Simulation summary

At the r2SCAN level, HgNi<sub>4</sub>Sb (C2/m) shows a formation energy of 0.14 eV atom⁻¹.
At the optB88-vdW level, YPt2NiB (P4/mmm) shows a formation energy of -0.71 eV atom⁻¹.
According to HISS, Ag<sub>2</sub>CdHfS<sub>2</sub>Te<sub>2</sub> (Fmm2) (remark: doubtful) has an effective mass of electrons of 0.72 m₀.
At the PBEsol level, monoclinic Ga<sub>2</sub>O<sub>3</sub> ((001) biaxial strain, ε<sub>∥</sub> = +2%, ε<sub>⊥</sub> = 0) shows a softest optical mode frequency at q = 0 (negative if unstable) of 105.0 1/cm, a direction-averaged optical dielectric constant of 4.281 and a directionally averaged long-wavelength refractive index of 2.069. Measurements on unstrained Ga2O3 (β, C2/m) find an electronic permittivity of 3.57 and a refractive index of 1.95 (at 800 nm, approximate, anisotropy very small).
At the rev-vdW-DF2 level, MgSeO4 (I-4) (remark: doubtful: it includes the strain energy of another functional's geometry) shows a formation energy of -1.46 eV atom⁻¹. In experiments on MgSeO4 (phase not stated), the formation enthalpy is -968.51 kJ/mol, or -1.673 eV/atom (298 K).
At the MACE-MPA-0 (machine-learned potential) level, RuCuAl2 (P63mc) shows an elastic stiffness coefficient c<sub>44</sub> of 35.55 GPa, a Voigt-Reuss-Hill Poisson ratio ν<sub>VRH</sub> of 0.312, a v<sub>L</sub> (polycrystal) of 5.656 km s⁻¹, a transverse elastic wave velocity in the polycrystal of 2.955 km s⁻¹ and a Debye temperature (elastic) of 403.1 K.
At the r2SCAN level, Al<sub>6</sub>As<sub>4</sub>PSb (Pmm2) (constrained to the Ga<sub>6</sub>PAs<sub>4</sub>Sb lattice) shows an average distance from each atom to its closest neighbor of 2.457 Å and an average distance from the Al site to its 4 nearest neighbors of 2.473 Å.
At the HSE06 level, C49 Si<sub>2</sub>Ti (+2% (100) biaxial strain) shows a softest optical mode frequency at q = 0 (negative if unstable) of 196.8 1/cm.
At the r2SCAN level, Ge<sub>2</sub>NiPtSi<sub>2</sub> (R-3m) (+2.4% uniaxial strain parallel to [0001]) (remark: without LO-TO splitting) shows a top zone-centre optical mode of 289 1/cm.
According to LDA, CoMn<sub>3</sub> (Pm-3m) (remark: doubtful) has a volume per atom of 9.9 Å^3/atom.
According to HSE06, Al<sub>2</sub>C<sub>4</sub>Mo<sub>3</sub>W<sub>3</sub> (P-3m1) has a formation energy of 0.06 eV atom⁻¹.
According to r2SCAN+SOC, PtSbTe (Pmn2<sub>1</sub>) has a volume per atom of 25.1 Å^3/atom.
According to HSE06, Cd<sub>3</sub>O<sub>7</sub>Zn<sub>4</sub> (R3m) has a formation energy of -1.26 eV atom⁻¹.
According to HISS+SOC, L12 TiIr3 (Pm-3m) has a softest optical mode frequency at q = 0 (negative if unstable) of 137.9 1/cm.
According to AM05, Cu<sub>3</sub>Si<sub>2</sub> (R-3m) has an average DOS within approximately ±0.2 eV of the Fermi level of 0.259 states/eV per atom.
According to LDA, AlInPSb (P222<sub>1</sub>) has a directionally averaged hole effective mass (harmonic mean) of 0.120 m₀.
At the HSE06 level, kesterite Cu2ZnSnSe4 (I-4) (+0.5% biaxial strain in the (100) plane) shows a volume per atom of 23.5 Å^3/atom. Experiment gives unstrained Cu2ZnSnSe4 (I-42m) a volume of 22.93 Å³/atom (diffraction).
At the HSE06 level, AlAs<sub>3</sub>Ga<sub>4</sub>P<sub>2</sub> (R3m) shows a computed electronic band gap of 1.90 eV.
At the PET-OMAD-S (machine-learned potential) level, Au<sub>2</sub>Cu (I4/mmm) (remark: without LO-TO splitting) shows a top zone-centre optical mode of 199 1/cm.
At the HSE06 level, Cs<sub>2</sub>PdSe<sub>2</sub> (Immm) (constrained to the Cs<sub>2</sub>PdS<sub>2</sub> lattice) shows a computed smallest direct gap of 2.555 eV.
According to AM05, Cl<sub>2</sub>H<sub>4</sub>LuS<sub>4</sub>Y (Pm) (remark: doubtful) has a directionally averaged hole effective mass (harmonic mean) of 0.849 m₀.
At the r2SCAN level, CaRb<sub>2</sub>Te<sub>4</sub>Th (P2/m) shows an average distance from the Te site to its 3 nearest neighbors of 3.192 Å.
According to PBEsol, Ni7Cu (Fm-3m) (on the lattice of Ni7Ag) (remark: without LO-TO splitting) has a top zone-centre optical mode of 270 1/cm.
According to PBEsol, CaHgO<sub>2</sub> (P6<sub>3</sub>/mmc) has a softest optical mode frequency at q = 0 (negative if unstable) of 24.99 1/cm, a direction-averaged optical dielectric constant of 4.245, a directionally averaged long-wavelength refractive index of 2.060 and a birefringence n<sub>∥</sub> − n<sub>⊥</sub> relative to the optic axis of 0.300.
At the B1WC level, AlIn<sub>2</sub>N<sub>3</sub> (P3m1) (under 10 GPa pressure) shows a volume per atom of 12.8 Å^3/atom.
At the PBEsol level, Au<sub>3</sub>B<sub>2</sub>Y (P6/mmm) shows a volume per atom of 15.1 Å^3/atom.
At the vdW-DF-cx level, Cu<sub>3</sub>Ti (P4/mmm) (remark: doubtful: it includes the strain energy of another functional's geometry) shows a formation energy of 0.14 eV atom⁻¹.
At the PBEsol level, Co<sub>4</sub>Ge<sub>3</sub>SiY<sub>4</sub> (I4mm) shows a volume per atom of 17.3 Å^3/atom.
At the r2SCAN level, GePb<sub>2</sub>Si<sub>9</sub> (P3m1) shows a volume per atom of 23.1 Å^3/atom.
According to PBEsol, B<sub>4</sub>Co<sub>2</sub>LaRu<sub>2</sub>Y (C222) (+1.5% uniaxial strain parallel to [100]) has a softest optical mode frequency at q = 0 (negative if unstable) of 113.3 1/cm.
According to optPBE-vdW, H<sub>4</sub>Sn (C2/c) (under 1 GPa pressure) has a softest optical mode frequency at q = 0 (negative if unstable) of 36.18 1/cm.
According to PBEsol, LaAgOS (Cmme) has a modulus of rigidity (Hill average) of 25.21 GPa, a Hill Young's modulus E<sub>H</sub> of 68.42 GPa, a Voigt-Reuss-Hill Poisson ratio ν<sub>VRH</sub> of 0.357, a v<sub>L</sub> (polycrystal) of 4.183 km s⁻¹ and a transverse elastic wave velocity in the polycrystal of 1.974 km s⁻¹.